Simulation summary

When BaPd2As2 (P4/mmm) at ambient pressure is measured, the band gap is 0 eV (a metal, no gap). We ran HSE06 on BaPd2As2 (space group C2/m) (at 3 GPa) and found that its theoretical VBM–CBM gap is 0.00 eV.

We ran PBEsol on Mn₃Fe₇Co₂Pd₂ (space group P4mm) (remark: doubtful) and found that its electronic density of states near the Fermi level (within about 0.4 eV) is 1.211 states/eV per atom and its spin polarization near EF is -6.47 %.

When C₂₀H₁₀N₄O₂ (space group P1̄) (at 1 GPa) is calculated with HSE06+D3(BJ), the CBM effective mass is 1.74 m_e.

We ran HSE06 on CsPH (space group C2/m) and found that its atomic volume is 28.3 Å³ per atom.

When Mn₂ZnGa (space group P4/mmm) is calculated with r2SCAN, the total magnetic moment per atom is 1.56 μB per atom.

We ran PBEsol on PuRu (space group Pm3̄m) (+0.8% [110] uniaxial strain) (remark: doubtful; without LO-TO splitting) and found that its highest Γ-point phonon frequency is 124 cm⁻¹.

We ran r2SCAN+D3(BJ) on Ti2SnPtS8 (space group P2/m) and found that its shortest Sn nearest-neighbour distance is 2.512 Å and its maximum first-shell bond length around tin is 2.567 Å.

We ran r2SCAN+SOC on HfCrRuAl (space group F4̄3m) (biaxially strained by +2.4% in the (111) plane) and found that its total magnetic moment per atom is 0.75 μB per atom.